Calculations on tetragonal strontium titanium oxide (biaxially strained by -2% in the (001) plane) with GGA-PBE yield a volume of 11.9 Å³ per atom. When unstrained SrTiO3 (I4/mcm) is measured, the volume is 11.84 Å³/atom (diffraction).

With MACE-MPA-0 (machine-learned potential), we obtain for Mg2STe in P3m1 a lowest optical phonon at the zone centre (negative if imaginary) of 66.83 cm⁻¹.

With r2SCAN+D3(BJ), we obtain for gallium(III) arsenide (GaAs) (under an applied pressure of 4 GPa) a volume of 21.6 Å³ per atom. Measurements on GaAs (F-43m) at ambient pressure find a volume of 22.59 Å³/atom (diffraction).

With rev-vdW-DF2, we obtain for a freestanding sheet of Sc4SeS5 (remark: doubtful) an ionization potential of 6.66 eV.

With GGA-PBE, we obtain for Co2ZrSi6 in P-3m1 (biaxially strained by +1% in the (11-20) plane) a lattice constant a of 3.709 Å, a lattice constant c of 11.36 Å, a density of 4.678 g/cm³, a mean distance to the nearest neighbour of 2.353 Å, a shortest distance from Zr to its first shell of neighbours of 2.765 Å and a longest distance from Zr to its first shell of neighbours of 3.064 Å.

With HSE, we obtain for InAlO3 in R-3c a theoretical band gap of 3.77 eV.

With MACE-MPA-0 (machine-learned potential), we obtain for Ir6PtNi in P-6m2 (remark: without LO-TO splitting) a top optical phonon of 186 cm⁻¹.

With SevenNet-0 (machine-learned potential), we obtain for InP3O9 in Cc (+1.6% biaxial strain in the (001) plane) a volume of 14.2 Å³ per atom. When unstrained InP3O9 (Cc) is measured, the volume is 13.12 Å³/atom (diffraction).

Calculations on MgPbO2 in P4/nmm (uniaxial strain ε = +1.6% along [001]) with DFT-LDA yield a volume of 17.5 Å³ per atom.

With PBE0@PBE, we obtain for Al2InGaS6 in R3 a theoretical smallest direct gap of 3.156 eV.

Calculations on MgZnSe2 in R-3m with DFT-LDA (remark: doubtful: the cell is unstable against strain in DFT) yield a shear modulus (Hill average) of 46.40 GPa, a Young's modulus (Hill average) of 116.1 GPa, an elastic constant C11 of 138.9 GPa, an elastic constant C12 of 48.79 GPa, an elastic constant C13 of 46.31 GPa and an elastic constant C33 of 139.6 GPa.

With GGA-PBEsol, we obtain for Ga4Al4N7As in Cm a volume of 12.1 Å³ per atom.

With r2SCAN+rVV10, we obtain for SnV2CGe2 in P3m1 a theoretical band gap of 0.00 eV.

Calculations on cubic lanthanum aluminum oxide with PET-OMAD-S (machine-learned potential) yield a lowest optical phonon at the zone centre (negative if imaginary) of 110.8 cm⁻¹.

Calculations on PdCoSi4 in P4/mmm with SevenNet-l3i5 (machine-learned potential) (remark: doubtful: it relaxed to a cell whose proportions differ from the given one's by over 8%) yield a bulk modulus of 148 GPa.

With PBE+U, we obtain for rutile (titania) (uniaxial strain ε = -1.6% along [001]) a hole mass (harmonic mean over directions) of 2.288 m_e, an energy relative to the unstrained cell of 3.186 meV/atom and a uniaxial stress, positive in tension of -5.841 GPa. Experimentally, unstrained TiO2 (anatase, I41/amd) has a hole mass of 0.8 m_e (298 K).

With revPBE, we obtain for Fe3CoPtNi in P4mm (biaxially strained by +1% in the (001) plane) a density of states within about 0.2 eV of the Fermi level of 0.915 states/eV per atom, a spin polarisation near the Fermi level of -64.30 % and a largest spin moment on one atom of 2.797 μB.

Calculations on Ru2RhNiAl4 in R-3m (-3% uniaxial strain along [0001], other dimensions held) with GGA-PBEsol yield a density of states within about 0.2 eV of the Fermi level of 0.186 states/eV per atom.

With DFT-LDA, we obtain for soda niter (NaNO3) (under an applied pressure of 4 GPa) a volume of 10.3 Å³ per atom. In experiments on NaNO3 (R-3c) at ambient pressure, the volume is 12.50 Å³/atom (diffraction).

Calculations on mercuric telluride (HgTe) in F-43m with r²SCAN (remark: doubtful) yield a volume of 35.6 Å³ per atom. In experiments on it, the volume is 33.50 Å³/atom (diffraction).

Calculations on Ti3GeO8 in Cmmm with HSE yield a theoretical band gap of 3.02 eV.

Calculations on KTi2CP in P4mm (biaxially strained by -2.25% in the (110) plane) with MACE-MPA-0 (machine-learned potential) yield a lowest optical phonon at the zone centre (negative if imaginary) of 93.18 cm⁻¹.

Calculations on cotunnite-type calcium dihydride (biaxially strained by -1.6% in the (010) plane) with GGA-PBE yield a theoretical band gap of 2.96 eV.

Calculations on HfTi2SiO8 in Pmmm with r²SCAN yield a volume of 10.4 Å³ per atom.

With GGA-PBEsol, we obtain for a sheet of Re2S3Se (on the lattice of W2S3Se) (remark: doubtful: the cells may differ in a second way, such as a distortion that only some of them made, so their differences needn't come from the stated change) a density of states within about 0.2 eV of the Fermi level of 0.374 states/eV per atom.

Calculations on InGe in Pm-3m with GGA-PBE (remark: doubtful: the cell is unstable against strain in DFT) yield an elastic constant C11 of 43.70 GPa, an elastic constant C12 of 52.41 GPa and an elastic constant C44 of 10.82 GPa.

With GGA-PBEsol, we obtain for elemental gallium (Ga) in Cmcm a theoretical band gap of 0.00 eV. Experiment gives Ga (phase not stated) a band gap of 0 eV (a metal, no gap).

Calculations on HfZrN2 in C2/m (biaxially strained by +2.4% in the (010) plane) with GGA-PBE yield a density of states within about 0.2 eV of the Fermi level of 0.305 states/eV per atom.

Calculations on L1₁-ordered CuPt with GGA-PBEsol yield a volume of 13.4 Å³ per atom.

Calculations on MnP4 in I4/mmm (started as Immm) with PET-OMat-S (machine-learned potential) (remark: not the ground state) yield an energy of formation of 0.16 eV per atom.

Calculations on SnS2 in I-42d with PBE0@PBE yield a theoretical smallest direct gap of 3.464 eV. When SnS2 (P-3m1) is measured, the smallest direct gap is 2.88 eV (optical measurement).

Calculations on InGaAs2 in P3m1 (+1.6% biaxial strain in (0001), no Poisson relaxation) with GFN1-xTB (tight binding) yield an energy relative to the unstrained cell of 4.934 meV/atom and a mean in-plane stress, positive in tension of 1.888 GPa.